Computed values

formula & symmetry & system & functional & remark & computed E$_g$^dir [eV] & experiment \\
\hline
zirconium dioxide & P4$_2$/nmc & +1% equibiaxial strain in (001) & PBEsol & - & 3.879 & ZrO2 (tetragonal, P42/nmc): smallest direct gap 5.87 eV (film, nanostructure, 5 nm layers in Al2O3 nanolaminate, Al2O3 absorption subtracted, optical transmission and reflection) \\
sphalerite zinc telluride & - & under 1.5 GPa & HSE06@PBE & - & 2.358 & ZnTe (F-43m) at ambient pressure: band gap 2.26 eV \\
altaite (lead telluride) & - & +1% equibiaxial strain in (001) & GLLB-SC & - & 1.417 & unstrained PbTe (rocksalt, Fm-3m): smallest direct gap 0.32 eV (300 K, direct) \\
cubic diamond (carbon) & - & uniaxially strained by -0.8% along [001] & PBEsol & - & 5.415 & unstrained C (diamond, Fd-3m): smallest direct gap 7.4 eV (single crystal, 300 K, type IIa, optical) \\
zincblende Si$_{0.5}$Ge$_{0.5}$ & - & +1% equibiaxial strain in (001) & GW (G0W0 from PBEsol) & - & 2.330 & - \\
w-BN & P63mc & +2% biaxial strain in the (10-10) plane & PBEsol & - & 7.870 & BN (hexagonal (layered), P63/mmc): smallest direct gap 6.42 eV (film, 300 K, photocurrent excitation spectroscopy) \\
alpha-lithium aluminum oxide & - & +0.8% equibiaxial strain in (11$\bar{2}$0) & HSE06@PBE & - & 8.210 & - \\
ordered Mg$_{0.75}$Zn$_{0.25}$O & I4/mmm & +2.4% equibiaxial strain in (001) & PBE0@PBE & - & 5.791 & - \\
antifluorite sodium selenide & Fm$\bar{3}$m & - & r2SCAN & - & 2.689 & - \\
brucite (MgH$_2$O$_2$) & - & - & GW (G0W0 from PBE) & - & 7.465 & - \\
ceria (cerium dioxide) & - & +0.75% equibiaxial strain in (001) & HSE06 & - & 3.584 & unstrained CeO2 (cubic fluorite, Fm-3m): smallest direct gap 3.27 eV (powder, UV-vis absorption) \\
cubic boron arsenide & - & +2.4% biaxial strain parallel to (001), zero out-of-plane strain & PBEsol & - & 2.957 & unstrained BAs (zinc blende, F-43m): smallest direct gap 4.12 eV (300 K, spectroscopic ellipsometry) \\
hexagonal gallium nitride & - & at the lattice parameters of AlN & PBE0 & - & 4.575 & unstrained GaN (wurtzite, P63mc): band gap 3.4 eV (optical) \\
rocksalt potassium bromide & Fm$\bar{3}$m & - & HSE06@PBE & - & 5.586 & band gap 7.4 eV \\
Ga2AlN3 & P3m1 & +3% biaxial strain in the (0001) plane & GW (G0W0 from PBE) & - & 3.059 & Ga2AlN3 (alloy, P63mc): band gap 4.09 eV (film, photoluminescence peak) \\
wurtzite aluminum nitride & P6$_3$mc & - & WC & - & 4.118 & band gap 6.2 eV (wurtzite, 298 K) \\
cesium bromide & Fm$\bar{3}$m & at the lattice parameters of CsCl & PBEsol & - & 4.630 & unstrained CsBr (Pm-3m): band gap 7.3 eV \\
ordered AlP$_{0.25}$As$_{0.75}$ & I$\bar{4}$2m & - & HSE06@PBE & - & 2.117 & - \\
ScCuS2 & P3m1 & +1.6% uniaxial strain along [0001] & GW (G0W0 from PBE) & - & 2.526 & unstrained ScCuS2 (P3m1): smallest direct gap 2.3 eV (optical absorption) \\
zincblende gallium phosphide & F$\bar{4}$3m & under 2 GPa & GW (G0W0 from PBEsol) & - & 2.938 & GaP (F-43m) at ambient pressure: smallest direct gap 2.74 eV (approximate) \\
3C-silicon carbide & - & uniaxially strained by +0.8% along [110] & WC & - & 4.408 & unstrained SiC (3C, F-43m): smallest direct gap 6.0 eV (298 K) \\
B$_2$PSb & R3m & uniaxially strained by +3% along [0001] & r2SCAN+D4 & - & 1.738 & - \\
antiperovskite Sr$_3$NSb & - & under 2 GPa & PBEsol & doubtful: the gap is so narrow that the bands may be crossed or inverted & 0.103 & Sr3NSb (Pm-3m) at ambient pressure: band gap 1.15 eV (powder, diffuse reflectance) \\
ordered Sc$_{0.25}$Al$_{0.75}$N & P3m1 & - & PBEsol & - & 2.988 & - \\
NaBiSe2 & R-3m & - & HSE06 & - & 1.884 & - \\
wurtzite ZnO & P63mc & - & PBE & - & 0.884 & band gap 3.37 eV (wurtzite, bulk) \\
Nowotny–Juza lithium zinc phosphide & - & uniaxially strained by -2.25% along [111] & HSE06@PBE & - & 2.553 & - \\
TiSnC$_2$ & P$\bar{4}$m2 & - & WC & - & 1.445 & - \\
zinc-blende AlAs & F-43m & -1.2% uniaxial strain along [110] & GW (G0W0 from PBEsol) & - & 2.853 & unstrained AlAs (F-43m): smallest direct gap 3.02 eV (at room temperature) \\
calcium cyanamide & R$\bar{3}$m & under 6 GPa & HSE06@PBE & - & 5.686 & - \\
GaBAs$_2$ & R3m & -1.5% equibiaxial strain in (0001) & revPBE & - & 0.189 & - \\
half-Heusler TiNiSi & - & uniaxially strained by +1.2% along [001] & GW (G0W0 from PBE) & - & 2.062 & - \\